Compound	Space group	Case	Theory	Remark	Result	measured
calcite-type FeCO₃	-	-	HSE06+D3	D3 may have made this false	bulk modulus B 127 GPa	bulk modulus 117 GPa (siderite, 300 K)
Bi₂MnTe₄	R3̄m	-	AM05	-	V/N 31.2 Å3/atom	volume 31.69 Å³/atom (diffraction)
C15 HfV2	Fd-3m	-	vdW-DF-cx	-	lattice parameter a 7.224 angstrom	a = 7.386 Å (cubic)
SmBiW2O9	Pnma	on the r2SCAN structure	r2SCAN with independent particles and HSE06's gap, where absorption reaches 1 per μm	by direct transitions alone, 0.12 eV above the indirect gap; 4f levels left out	calculated optical gap 4.52 eV	-
GdPd	Cmcm	-	vdW-DF-cx	-	site-resolved spin magnetic moment of Gd 6.97 μB	-
NbBr5	P-1	-	HSE06	-	lattice parameter a 7.420 angstrom; length of lattice vector b 7.961 angstrom; unit cell dimension c 10.215 angstrom; unit cell angle ∠(b, c) 110.44 deg; unit cell parameter beta 89.92 deg; unit-cell parameter γ 117.60 deg	-
Ca5(BO3)3F	Cm	on the r2SCAN structure	HSE06 with spin-orbit coupling	-	calculated band-gap energy 6.04 eV	-
SrCu₂O₂	I4₁/amd	-	vdW-DF-cx	-	V/N 14.4 Å3/atom	-
Co₄Nb₂O₉	P3̄c1	-	HSE06	-	calculated direct gap Eg^dir 3.42 eV	-
scheelite-type BaMoO₄	I4₁/a	-	RPBE	-	V/N 18.2 Å3/atom	volume 16.67 Å³/atom (298 K, diffraction)
LiBO2	P21/c	-	PBE	-	V/N 9.9 Å3/atom	volume 9.26 Å³/atom (diffraction)
K2NiF4-type Sr₂RuO₄	-	-	RPBE	-	bulk modulus B 118 GPa	-
forsterite (Mg₂SiO₄)	Pnma	-	rev-vdW-DF2	-	V/N 10.5 Å3/atom	volume 10.34 Å³/atom (diffraction)
Ag2MoO4	Fd-3m	-	PBE0	-	high-frequency relative permittivity 4.08	-
monoclinic Ga₂O₃	-	-	vdW-DF3-opt2	-	bulk modulus B 163 GPa	bulk modulus 182.6 GPa (single crystal, resonant ultrasound spectroscopy)
LiCa₃OsO₆	R3̄c	-	LAK	-	site-resolved spin magnetic moment of Os 1.43 μB	ordered moment 2.2 μB (for Os, neutron powder diffraction)